Computed values

- KLaTi2O6 in Amm2: SevenNet-0+D3(BJ) (machine-learned potential) V/N 12 Å³/atom
- Cs2AuTlI6 in P4/mmm: r²SCAN lattice constant a 6.082 Å, lattice parameter c 11.85 Å, density ρ 5.414 g/cm3, mean distance to the closest neighbouring atom 3.166 Å, smallest first-neighbour distance of gold 2.724 Å, distance from gold to the furthest atom in its first coordination sphere 2.724 Å
- TiTa2NbC4 in C2/m, -1% [100] uniaxial strain: r²SCAN lattice constant a 10.31 Å, unit-cell edge length b 3.151 Å, lattice parameter c 5.450 Å, density ρ 10.49 g/cm3, mean distance to the closest neighbouring atom 2.200 Å, smallest first-neighbour distance of carbon 2.191 Å
- InGaSe3 in R32: r²SCAN density ρ 5.911 g/cm3, mean distance to the closest neighbouring atom 2.622 Å, lattice constant a 6.733 Å, lattice parameter c 18.10 Å, ⟨d_NN⟩ (Se site, 4-fold coordination) 2.693 Å
- wurtzite cadmium selenide: SCAN (remark: doubtful: the differences between the cells may be largely numerical noise or rounding; without LO-TO splitting) ω_max(Γ) 186 cm-1
- Cu7In3 in C2: PET-OMAD-S (machine-learned potential) V/N 14 Å³/atom; vs measured: Cu7In3 (P-1): volume = 14.67 Å³/atom (diffraction)
- wurtzite silicon carbide, initial structure: wurtzite: GGA-PBEsol static k value 11; vs measured: SiC (6H, P63mc): static permittivity = 9.7
- Nb2WMoS8 in Pmm2: optB88-vdW DOS near E_F (about ±0.4 eV) 0.434 states/eV per atom
- InGaAl3As5 in R3m: r²SCAN electron effective mass m* 0.08 m₀
- Cd4SSeTe2 in Pm, at 1 GPa: PW91 (remark: doubtful) hole conductivity effective mass (directional harmonic mean) 0.453 m₀
- 2H-tungsten diselenide in P6_3/mmc: HSE06@PBE computed E_g (direct) 2.016 eV; vs measured: smallest direct gap = 1.62 eV (spectroscopic ellipsometry)
- GaB2N2P in P3m1, under 16 GPa pressure: GW (G0W0@PBEsol) computed E_gap 1.4 eV